Al₂InLaO₆ [R32] / GGA-PBEsol / electron effective mass 0.33 mₑ
SrTiO3 [I4/m], -1% biaxial strain in the (001) plane / GGA-PBEsol / electron effective mass 1.82 mₑ; vs measured: SrTiO3 (phase not stated): electron mass = 4.9 m_e (5.3e+20 carriers per cm³, 4.2 K, density-of-states, all ellipsoids, n-type hydrogen-reduced, magnetic susceptibility)
Li₁₀SiP₂Se₁₂ [P4₂mc], under uniaxial strain of -1% in the [100] direction / r²SCAN / electron effective mass 0.48 mₑ
Bi₂AuK₂Cs₃ [R3̄m] / GGA-PBEsol / electron effective mass 0.14 mₑ
BeAs2 [C2/c], +1.6% biaxial strain in the (001) plane, other dimensions held / GGA-PBEsol (remark: doubtful: the gap is so narrow that the bands may be inverted) / electron effective mass 0.10 mₑ
HfPbSiO₅ [C2/c], under biaxial strain of +0.75% in the (100) plane / r²SCAN (remark: doubtful) / electron effective mass 1.40 mₑ
CuInS₂ [R3̄m] / HSE (remark: doubtful) / electron effective mass 0.23 mₑ; vs measured: CuInS2 (I-42d): electron mass = 0.16 m_e
IrMnZrGe [F4̄3m] / HISS / electron effective mass 0.67 mₑ
Cs2CuAuCl2Br4 [I4/mmm], -3% uniaxial strain along [100], other dimensions held / r²SCAN / electron effective mass 0.23 mₑ
AlScBr₆ [Fm3̄m], fixed ScGaBr₆ cell / TASK / electron effective mass 0.53 mₑ
Ba2CdO3 [I4/mmm], on the lattice of Sr2CdO3 / TASK (remark: doubtful) / electron effective mass 0.55 mₑ
MgBa₄O₅ [I4/m] / rSCAN (remark: doubtful) / electron effective mass 0.71 mₑ
Al₂InAs₃ [Imm2], under uniaxial strain of -1% in the [001] direction / GGA-PBEsol / electron effective mass 0.07 mₑ
CdSiP2 [I-42d], +0.75% biaxial strain in the (001) plane / HSE / electron effective mass 0.33 mₑ
C₂₂H₁₈O₂ [P1̄], 4 GPa / DFT-LDA / electron effective mass 3.85 mₑ
GaAlS₂Se [Cmc2₁], under biaxial strain of +1.6% in the (010) plane / mTASK (remark: doubtful) / electron effective mass 0.46 mₑ
VYSrBaO₆ [I4̄], fixed BaSrYTaO₆ cell / HSE (remark: doubtful: two programs disagree under PBEsol) / electron effective mass 1.05 mₑ
wolframite-type MgWO4 [P2/c] / GGA-PBEsol / electron effective mass 2.21 mₑ
Ga₂ScLuO₆ [P3̄] / GGA-PBEsol / electron effective mass 0.38 mₑ
MoH₃F₃ [R3m], 8 GPa / HSE06+D3 / electron effective mass 2.47 mₑ
Ga₂SrTe₄ [Cccm] / r²SCAN / electron effective mass 0.25 mₑ
Cu₂MgF₁₂ [P4̄m2] / r²SCAN+rVV10 (remark: doubtful) / electron effective mass 0.75 mₑ
ZrLu₂CaO₆ [R3] / GGA-PBEsol / electron effective mass 0.55 mₑ
VSc₂PO₈ [I4̄m2], 3 GPa / AM05 / electron effective mass 1.45 mₑ